First-principles data

formula & symmetry & system & functional & remark & result & measured \\
\hline
BN & P-6m2 & sheet, 1 layer & r²SCAN+rVV10 & - & electron affinity (EA) 0.86 eV & BN (cubic, F-43m): electron affinity -0.3 eV \\
SnGeO4 & P-421m & In substituting for Sn, 1 in 4 & PBEsol & - & energy of substitution 2.14 eV & - \\
MoNbSe4 & P-3m1 & neutral selenium vacancy defect (Vac_Se) (site 3 of 4), pure-element reservoirs, 36-atom supercell & PBE+D3(BJ) & - & formation enthalpy 2.74 eV & - \\
A15 Nb3Pt & Pm-3n & Au substituting for Pt, 1 in 8 & PBE & doubtful: it includes the strain energy of another functional's geometry & energy of substitution 1.17 eV & - \\
YNi5 & P6/mmm & - & PBEsol & - & enthalpy of formation -0.33 eV atom⁻¹ & formation enthalpy -0.3534 eV/atom (298 K, experimental value quoted from Pasturel et al.) \\
Pt6TaGeSi & P-6 & - & PBE & doubtful: it includes the strain energy of another functional's geometry & enthalpy of formation -0.41 eV atom⁻¹ & - \\
In2AlP2As & P3m1 & (11-20) surface, 8.2 Å film & SCAN & doubtful: it includes the strain energy of another functional's geometry & E_surf 0.68 J m-2 & - \\
GaAlIn3ScN6 & Cm & - & PBE & - & computed band-gap energy 0.93 eV & - \\
RuIr & R-3m & (11-20) surface, 6.7 Å film & r²SCAN & - & computed band-gap energy 0.00 eV & - \\
copper(111) & Fm-3m & thickness t = 8.4 Å & PBE+D3 & - & electronic density of states near the Fermi level (within about 0.2 eV) 0.335 states/eV per atom & - \\
In2Au(100) & P4/nmm & thickness t = 5.3 Å & PET-OMat-S (machine-learned potential) & - & E_surf 0.52 J m-2 & - \\
hcp cobalt metal & P6_3/mmc & - & r²SCAN & - & electronic density of states near the Fermi level (within about 0.4 eV) 0.788 states/eV per atom; spin polarization near the Fermi level -68.67 %; maximum local spin moment 1.836 μ_B & ordered moment 1.72 μB (for Co, 0 K, neutron diffraction) \\
MnFe2Ni3 & Pmmm & (110) surface, 6.1 Å film & PET-OMat-S (machine-learned potential) & - & E_surf 2.04 J m-2 & - \\
Ga4Se2STe3 & Cm & - & PBE+D3(BJ) & - & computed band-gap energy 0.00 eV & - \\
Cd3SSeTe & Imm2 & - & PBE & - & atomic volume 30.5 A^3/atom & - \\
ordered Hf0.5Ti0.5O2(010) & P2_12_12 & thickness t = 10.1 Å & PBEsol & - & ionization energy 6.79 eV & - \\